DFT results

| formula | symmetry | functional | V/N [A^3/atom] | experimental value |
|---|---|---|---|---|
| CsBa₂IO₆ | R3̄, no. 148 | DFT-r2SCAN | 18.6 | - |
| Ce₂(CN₂)NBr | Cmmm, no. 65 | DFT-r2SCAN | 18.1 | - |
| C4H12CuN8 | P-1 | r²SCAN+rVV10 | 8.7 | volume 9.36 Å³/atom (293 K, diffraction) |
| Ni8Zn2Sn | C2/m | DFT-r2SCAN | 11.6 | - |
| Rb₂TlGe₂Cl₇ | C2/m, no. 12 | r²SCAN+rVV10 | 29.9 | - |
| Sc3As | Pnma | DFT-r2SCAN | 21.8 | - |
| C10H5Cl4NS2 | P21 | r²SCAN+rVV10 | 14.3 | volume 15.28 Å³/atom (303 K, diffraction) |
| CsAgNpSe3 | Cmcm | r²SCAN+rVV10 | 29.9 | - |
| LiScTeSe | P3m1, no. 156 | r²SCAN+rVV10 | 25.2 | - |
| Sc₄NbRu₅ | P4/mmm, no. 123 | DFT-r2SCAN | 16.2 | - |
| AgAu2F8 | P-1 | r²SCAN+rVV10 | 14.2 | AgAu2F8 (P21/c): volume 14.38 Å³/atom (diffraction) |
| CaAu4As | F-43m | DFT-r2SCAN | 20.1 | - |